Formula & Space group & System & lab value & Theory & Remark & Result \\
\hline
Co$_{4}$Ni$_{7}$PdH & P4/mmm & - & - & r²SCAN & - & maximum local magnetic moment 2.03 Bohr magnetons; saturation magnetization 1.07 T; absolute spin polarisation at the Fermi level 68 %; energy by which FM order is favored over the best competing order 16 meV per magnetic atom \\
BaMn2O4 & I41/a & - & - & r²SCANh & - & volume per atom 14 Å^3/atom \\
Zr$_{2}$CO$_{2}$ & R$\bar{3}$m & - & - & r²SCAN+rVV10 & - & volume per atom 15 Å^3/atom \\
LaMnSbTe & P4/nmm & - & - & r²SCAN+rVV10 & - & magnetization M 0.0 Bohr magnetons per atom \\
Mg3TiSe5 & P21/m & - & - & r²SCAN+rVV10 & - & formation enthalpy -1.4 eV per atom \\
Gd$_{2}$NiO$_{4}$ & I4/mmm & - & - & r²SCAN+U & - & magnetization M 0.0 Bohr magnetons per atom \\
Ca$_{3}$Fe$_{4}$Sn$_{12}$Sb & Ama2 & - & - & r²SCAN & the magnetic order is undecided & maximum local magnetic moment 2.55 Bohr magnetons; saturation magnetization 0.05 T; absolute spin polarisation at the Fermi level 9 %; energy by which FM order is favored over the best competing order -22.8 meV per magnetic atom \\
HgZn4Se5 & I-4 & Se vacancy & - & the study of a defect (r²SCAN+rVV10, against HSE06's band edges) & - & defect formation energy (DFE) with E$_{F}$ at the center of the band gap, under defect-favoring growth conditions 1.87 eV \\
GaRuO$_{4}$ & I4$_{1}$md & start: r²SCAN & - & DFT (r²SCAN) & - & energy gap E$_{g}$ of the r²SCAN calculation used as input to G₀W₀ 0.12 eV \\
GeSe$_{3}$ & P2$_{1}$/c & - & GeSe3 (amorphous): optical gap = 2.12 eV (film, evaporated, annealed at 250 C, Tauc plot) & r²SCAN+rVV10 & - & theoretical bandgap 1.3 eV \\
CoGaB & P2/c & - & - & r²SCAN & the magnetic order is undecided & maximum local magnetic moment 0.52 Bohr magnetons; saturation magnetization 0.00 T; absolute spin polarisation at the Fermi level 0.00 %; energy by which FM order is favored over the best competing order -4 meV per magnetic atom \\
Cr$_{2}$Mn$_{3}$H$_{5}$ & P$\bar{3}$m1 & (0001) surface & - & r²SCAN & - & surface energy per unit area 1.1 J/m^2 \\
Na$_{2}$TeI$_{6}$ & P312 & - & - & r²SCAN+rVV10 & - & formation enthalpy -0.7 eV per atom \\
GaMo$_{3}$N$_{5}$ & R$\bar{3}$m & - & - & r²SCAN & the magnetic order is undecided & maximum local magnetic moment 0.41 Bohr magnetons; saturation magnetization 0.12 T; absolute spin polarisation at the Fermi level 21 %; energy by which FM order is favored over the best competing order 0.0 meV per magnetic atom \\
NbNiC & Pmma & - & - & r²SCAN & the magnetic order is undecided & magnetization M 0.2 Bohr magnetons per atom \\
Bi$_{2}$ZrO$_{6}$ & P312 & - & - & r²SCAN & - & bulk modulus B 129 GPa \\
Mg$_{3}$GeO$_{5}$ & R$\bar{3}$m & - & - & r²SCAN & - & magnetization M 0.0 Bohr magnetons per atom \\
HfTe$_{2}$ & P6$_{3}$mc & - & - & r²SCAN+rVV10 & - & bulk modulus B 27 GPa \\
K$_{2}$Ba$_{4}$Hf$_{4}$RuOsO$_{18}$ & P2/m & - & - & r²SCAN & - & bulk modulus B 174 GPa \\
CeVO4 & C2/m & - & CeVO4 (I41/amd): volume = 14.73 Å³/atom (diffraction) & r²SCAN & - & volume per atom 13 Å^3/atom \\
alpha-MoO$_{3}$ & - & - & density = 4.632 g/cm³, cohesive energy = 5.5367 eV per atom (rhombic, 0 K) & r²SCAN+rVV10 & - & crystal density 4.83 g/cm3; crystal binding energy relative to isolated atoms 5.71 eV per atom \\
Rb13Fe17O32 & P1 & - & - & r²SCAN+U & - & formation enthalpy -1.7 eV per atom \\
BaFe$_{2}$O$_{3}$(OH)$_{2}$·9H$_{2}$O & P$\bar{1}$ & - & - & r²SCAN+U+rVV10 & - & theoretical direct band gap 3.50 eV \\
Zn$_{2}$SbAs$_{3}$ & P2$_{1}$/c & - & - & the learned potential PET-MAD, at its own relaxed structure and not DFT's & - & equilibrium volume predicted by a machine-learned interatomic potential 25.08 Å^3/atom; MLIP formation energy (MLIP-relaxed structures) -0.194 eV per atom; energy relative to competing phases from a machine-learning potential at its own optimized geometries -6 meV/atom \\